DFT results

Crystal; Symmetry; System; Theory; Remark; Result; observed
Sc2NiGa; P4/mmm, tetragonal; -; DFT-r2SCAN; doubtful: two programs disagree under PBEsol; "Drude ħω_p (c-axis component) 3.363 eV; ρλ product along [001] 19.45 10⁻¹⁶ Ω m²"; -
InTe; Fm-3m, cubic; -; TM; -; density of states within about 0.4 eV of the Fermi energy 0.408 states/eV per atom; -
AlIn2GaPSb3; Pm; -; rev-vdW-DF2; doubtful: it includes the strain energy of another functional's geometry; enthalpy of mixing ΔH_mix from the Amm2 end members In3GaPSb3 and Al3GaPSb3 14.77 meV atom⁻¹; -
In2ZrF6; P-3m1; -3.6% biaxial strain in the (0001) plane, other dimensions held; optB88-vdW; -; lowest zone-centre optic mode frequency (negative when imaginary) 40.75 cm^-1; -
InGaAl2P4; I-4, tetragonal; -; DFT-HSE06; -; mean atomic volume 21.7 Å³ per atom; -
CdLuNO; Pmma; -; DFT-HSE06; -; theoretical energy gap 1.66 eV; -
InBi; P4/nmm, tetragonal; -; DFT (LDA); -; "density of states within about 0.2 eV of the Fermi energy 0.273 states/eV per atom; average vF 5.986 10⁵ m/s"; -
Au2HgSnSeTe3; Cm, monoclinic; -; DFT-PBEsol; -; lowest zone-centre optic mode frequency (negative when imaginary) 13.96 cm^-1; -
CsRbH2Te2; Pm, monoclinic; -; r²SCAN+SOC; -; mean atomic volume 37.9 Å³ per atom; -
hexagonal Gd2O3; P-3m1, trigonal; (10-10) plane strained biaxially by -2.4%; DFT-r2SCAN; -; mean atomic volume 13.9 Å³ per atom; unstrained Gd2O3 (Ia-3): volume 15.70 Å³/atom (diffraction)
TaCu; P4/nmm, tetragonal; -; PET-OMat-S (machine-learned potential); doubtful: the cell is unstable against strain in DFT; "stiffness matrix element C11 126.0 GPa; stiffness matrix element C12 206.2 GPa; stiffness matrix element C13 148.3 GPa; stiffness matrix element C33 222.7 GPa; stiffness matrix element C44 64.99 GPa"; -
LiBaSF; P4/nmm, tetragonal; -; CAM-B3LYP; -; theoretical energy gap 7.69 eV; -
PbZn3TeSe3; Pm, monoclinic; -; PET-MAD-S 1.6 (machine-learned potential); -; lowest zone-centre optic mode frequency (negative when imaginary) 38.74 cm^-1; -
zinc-blende BeSe; F-43m; -; DFT-PBEsol; -; mean atomic volume 17.0 Å³ per atom; -
GaAlB2N4; Amm2, orthorhombic; -; DFT-PBEsol; -; "lowest zone-centre optic mode frequency (negative when imaginary) 196.6 cm^-1; average high-frequency dielectric constant 5.173; zero-frequency electronic refractive index (directional average) 2.274"; -
CaS; R3m, rhombohedral; -; sX-LDA; -; theoretical energy gap 3.12 eV; CaS (Fm-3m): band gap 4.4 eV
HfTaAlC; P-6m2; on the lattice of TiTaAlC; WC; -; density of states within about 0.2 eV of the Fermi energy 0.304 states/eV per atom; -
Na2LiAc3Sb3H3; R32, rhombohedral; -; DFT-PBEsol; -; B0 53 GPa; -
BaSrPb2Br8; P-1, triclinic; -; RS-DDH+SOC; -; theoretical energy gap 4.16 eV; -
In7PSb6; I-4m2, tetragonal; -; DFT-PBEsol; -; B0 45 GPa; -
ZnSiO3; P-1; -; MACE-MPA-0 (machine-learned potential); without LO-TO splitting; highest phonon wavenumber at q = 0 (without LO–TO splitting) 916 cm^-1; -
NbPd5Zn; P4/mmm, tetragonal; -; PET-OMat-S (machine-learned potential); -; lowest zone-centre optic mode frequency (negative when imaginary) 101.1 cm^-1; -
Al2TeSe; C2, monoclinic; -; DFT-r2SCAN; -; "mass per unit volume 4.765 g cm⁻³; mean distance to the closest neighbouring atom 2.731 Å; a-axis lattice constant 6.935 Å; unit-cell parameter b 12.04 Å; lattice parameter c 6.928 Å; conventional unit-cell parameter β 109.6 deg"; -
Fe5Ni; P4/mmm, tetragonal; -; DFT-PBEsol; not the ground state; "density of states within about 0.2 eV of the Fermi energy 0.938 states/eV per atom; spin polarisation near the Fermi level 13.90 %; stiffness matrix element C11 426.3 GPa; stiffness matrix element C12 44.58 GPa; stiffness matrix element C13 133.9 GPa; stiffness matrix element C33 333.5 GPa"; -